DFT results

## CoVO3 (Cmcm)
HISS results
volume per atom: 14 A^3/atom

## BaAg2Ga (R-3m, no. 166)
SevenNet-l3i5 (machine-learned potential) results
volume per atom: 27 A^3/atom

## Pb4CdHgS4Se2 (P1)
PET-OMat-S (machine-learned potential) results
polycrystalline transverse sound velocity: 1.287 km s⁻¹
Debye temperature from elastic constants: 140.4 K

## SnTe2 (P-3m1, no. 164)
AM05 results
remark: doubtful
avg. Fermi velocity vF: 7.129 10⁵ m/s

## PbAg2Se2 (P-3m1)
vdW-DF2 results
bulk modulus K: 41 GPa

## Cu7Ga (Fm-3m, no. 225)
HSE12s results
bulk modulus K: 117 GPa

## Rb2SeCl6 (Fm-3m, no. 225)
HSEsol results
computed minimum direct band gap: 3.575 eV

## MgWRh2 (P4/mmm, no. 123), +1.5% biaxial strain in the (100) plane
HSE06 hybrid DFT results
average DOS within approximately ±0.2 eV of the Fermi level: 0.474 states/eV per atom
avg. Fermi velocity vF: 6.630 10⁵ m/s
average in-plane stress (tensile positive): 5.572 GPa

## Sc4Ga3Si5 (Cm, no. 8)
DFT (PBEsol) results
remark: without LO-TO splitting
highest phonon wavenumber at q = 0 (without LO–TO splitting): 350 cm⁻¹

## Rh2Bi2SeS (P21, no. 4)
TASK results
computed electronic band gap: 0.6 eV

## FePt2Ni (P4/mmm, no. 123), -1.5% uniaxial strain along [001]
DFT (PBEsol) results
computed electronic band gap: 0.0 eV

## BaO (P63mc, no. 186)
r2SCAN+D3(BJ)-ATM results
lowest optical phonon frequency at Γ (imaginary shown as negative): 42.38 cm⁻¹
average ε∞: 3.645
long-wavelength index of refraction (isotropic average): 1.909
Δn (ne − no): 0.028
experiment: BaO (Fm-3m): electronic permittivity = 3.9 (square of refractive index), refractive index = 1.98 (at 589 nm, made by fusion)

## LiFeCl6 (P-1), on the lattice of LiRuCl6
M08-SO results
computed electronic band gap: 3.0 eV

## MnAl2Si (P63/mmc)
rMS-RPBEl results
formation enthalpy: -0.2 eV atom⁻¹

## Pb4MgS5 (R-3m), at 2 GPa
DFT (PBEsol) results
remark: doubtful: the gap is so narrow that the bands may be crossed or inverted
computed electronic band gap: 0.0 eV

## PtAu5 (Cmmm, no. 65)
SevenNet-l3i5 (machine-learned potential) results
volume per atom: 18 A^3/atom

## LaScIn2O6 (R-3, no. 148), -0.8% uniaxial strain along [11-20]
DFT (PBEsol) results
remark: without LO-TO splitting
highest phonon wavenumber at q = 0 (without LO–TO splitting): 584 cm⁻¹

## TaMo2W3 (P4/mmm, no. 123)
HSE06 hybrid DFT results
formation enthalpy: -0.1 eV atom⁻¹

## orthorhombic OsB2 (Pmmn)
DFT (PBEsol) results
ρ(300 K): 25 μΩ-cm
experiment: resistivity = 36 μΩ cm (orthorhombic, ceramic, 300 K, four-probe ac resistivity)

## B4PAsSb2 (R3m, no. 160), +1% uniaxial strain along [11-20], other dimensions held
DFT-LDA results
computed minimum direct band gap: 1.215 eV

## CdCo3Ge2 (P6/mmm, no. 191)
MACE-MPA-0 (machine-learned potential) results
formation enthalpy: -0.1 eV atom⁻¹

## Y4AlGaN6 (C2/m, no. 12)
r2SCAN+D3(BJ) results
volume per atom: 13 A^3/atom

## TaO (R-3m, no. 166), on the lattice of VO
TM results
computed electronic band gap: 0.0 eV

## CaAl2As2 (R-3m, no. 166)
r2SCAN0 results
computed electronic band gap: 1.6 eV